crystal; space group; case; lab value; theory; remark; result
FeCo₅Ni₂; I4/mmm; -; -; r²SCAN+rVV10; -; net moment 1.68 μB/atom
ordered In₀.₁₂₅Ga₀.₈₇₅Te₀.₁₂₅Se₀.₈₇₅; P3m1; neutral gallium monovacancy (V_Ga) (site 2 of 7), 48 atoms per supercell; -; rVV10; doubtful: the moment doesn't fit the electron count, so bands are partly filled on this k-mesh; "net spin moment of the cell 0.778 μB; largest spin moment on one atom 0.118 μB"
ordered Cd₀.₆Hg₀.₄S₀.₈Se₀.₂; I-4m2; (100) facet, d_slab = 4.2 Å; -; DFT-r2SCAN; -; ionization energy 5.73 eV
YPdTl; P31m; -; -; SOGGA; -; density of states within about 0.4 eV of the Fermi level 0.622 states/eV per atom
ZrMoN2; Pnma; O substituting for N (next to 3 Mo and 3 Zr), 1 in 16; -; DFT-r2SCAN; -; substitution energy -1.30 eV
SrBi₂O₆; P-31m; -; optical gap 2.0 eV (diffuse reflectance); DFT-HSE06; doubtful; calculated widest gap near the Fermi level 2.725 eV
Au5Ga2Pb2; C2/m; -; -; DFT-r2SCAN; -; volume 21.4 Å³/atom
ScInW2O8; P-3m1; -; -; DFT-PBEsol; -; bulk modulus 37 GPa
AuTeH; P-1; -; -; optB88-vdW; -; density of states within about 0.4 eV of the Fermi level 0.115 states/eV per atom
ordered Hf₀.₅Ti₀.₅NbO₄; Cmm2; (100) facet, d_slab = 10.1 Å; -; DFT-PBEsol; doubtful: the cell isn't fully relaxed; "density of states within about 0.2 eV of the Fermi level 0.378 states/eV per atom; spin polarisation near the Fermi level 32.48 %; largest spin moment on one atom 0.360 μB"
Ti₃AsSe₃; P6₃/m; (0001) facet, d_slab = 8.8 Å; -; r²SCAN+rVV10; -; surface energy 1.14 J/m2
NaMgCuF₆; P312; -; -; SevenNet-l3i5 (machine-learned potential); -; "elastic constant C44 16.59 GPa; Poisson's ratio (Hill average) 0.289; longitudinal speed of sound in a polycrystal 4.498 km/s; transverse speed of sound in a polycrystal 2.451 km/s; elastic Debye temperature 348.1 K"
Pd6ZnIn5; C2/m; (010) surface, 13.7 Å film; -; DFT-PBEsol; doubtful: the k-mesh, or the interpolation on it, may be too coarse; density of states within about 0.2 eV of the Fermi level 0.405 states/eV per atom
Sr5Sn2; C2/c; (001) surface, 4.2 Å film; -; DFT-r2SCAN; -; calculated band gap 0.38 eV
Rh₄Ni; Immm; (001) facet, d_slab = 19.7 Å; -; DFT-HSE06; doubtful: it includes the strain energy of another functional's geometry; surface energy 2.71 J/m2
TiCu₂Al₄; R3m; (11-20) facet, d_slab = 4.2 Å; -; DFT-r2SCAN; -; density of states within about 0.2 eV of the Fermi level 0.629 states/eV per atom
Sc2CrH6; Fm-3m; (111) surface, 11.2 Å film; -; HISS; -; calculated smallest direct gap 1.926 eV
Ta8Co; I4/mmm; -; -; DFT-r2SCAN; -; "lattice constant a 9.632 Å; lattice constant c 3.319 Å; density 16.25 g/cm³; mean distance to the nearest neighbour 2.775 Å; mean distance from Ta to its 14 nearest neighbours 3.004 Å"
Ca₂VO₃; Immm; chlorine on the oxygen site (Cl_O) (site 1 of 2), 1 in every 24 substituted; -; AM05; -; "net spin moment of the cell 1 μB; largest spin moment on one atom 2.862 μB"
Ag₃SF₂; Immm; (010) facet, d_slab = 7.3 Å; -; DFT-PBEsol; -; surface energy 0.43 J/m2
ordered Sr₀.₇₅Ca₀.₂₅Ag; P4/mmm; indium on the silver site (In_Ag), 1 in every 16 substituted; -; DFT-HSE06; -; substitution energy -0.43 eV
CdCo₂F₆; P-31m; (10-10) facet, d_slab = 9.0 Å; -; DFT-HSE06; -; surface energy 0.70 J/m2
tungsten(IV) oxide; Pbcn; -; WO2 (P21/c): volume 11.09 Å³/atom (diffraction); DFT-PBEsol; -; volume 10.9 Å³/atom
ordered Hf₀.₅Zr₁.₅S₃; C2/m; (010) facet, d_slab = 21.3 Å; -; DFT-r2SCAN; -; surface energy 0.73 J/m2